crystal  symmetry  system  functional  volume [Å³/atom]  experiment
AlGa<sub>4</sub>PAs<sub>4</sub>  Cm, #8  ε<sub>biax</sub> = +2.25% in the (001) plane  PET-OMat-S+D3(BJ) (machine-learned potential)  22.9  -
Cd4TeSSe2  P3m1, #156  (0001) biaxial strain, ε = -1.5%  Stillinger-Weber (force field)  27.8  -
ZnGeN<sub>2</sub>  Ima2, #46  -  revPBE  14.3  ZnGeN2 (Pna21): volume 11.40 Å³/atom (diffraction)
ZrHfN<sub>2</sub>  P4/mmm, #123  -  GGA-PBEsol  11.6  -
Sc<sub>5</sub>InN<sub>6</sub>  Cm, #8  -  r²SCAN  13.7  -
Pt  Fm-3m  -  GGA-PBEsol  15.0  volume 15.08 Å³/atom (diffraction)
RuRhPtNi  Pmmm  -  vdW-DF-cx  13.2  -
SiGe  Pmma, #51  -  GFN1-xTB (tight binding)  23.1  -